DFT results

| Formula | Symmetry | Method | Volume [Å³ per atom] | observed |
|---|---|---|---|---|
| Al2GaIn2N5 | Imm2, No. 44 | DFT (PBEsol) | 12 | - |
| Nb2Hf2ZrN5 | Imm2, No. 44 | PET-MAD-S 1.6 (machine-learned potential) | 11 | - |
| Zr3SiO8 | P-43m, No. 215 | DFT (PBEsol) | 10 | - |
| Si2GeC | P-4m2 | DFT (PBEsol) | 15 | - |
| Hf2SiGeO8 | P-1 | DFT (PBEsol) | 10 | - |
| anatase TiO2 | I41/amd, No. 141 | DFT (PBE) | 12 | volume = 12.01 Å³/atom (diffraction) |
| awaruite (Ni3Fe) | - | DFT (PBEsol) | 11 | volume = 11.14 Å³/atom (diffraction) |
| Ba3GeO5 | I4/mcm, No. 140 | DFT (PBE) | 18 | - |
| Zr2PtNiSn2 | R3m | DFT (PBE) | 21 | - |
| GeSe2 | Fdd2, No. 43 | PET-MAD-S 1.6+D3(BJ) (machine-learned potential) | 27 | - |
| corundum-type In2O3 | - | r2SCAN+D3(BJ) | 13 | volume = 12.61 Å³/atom (diffraction) |
| TiHfO4 | I-4m2, No. 119 | PET-OMat-S (machine-learned potential) | 13 | - |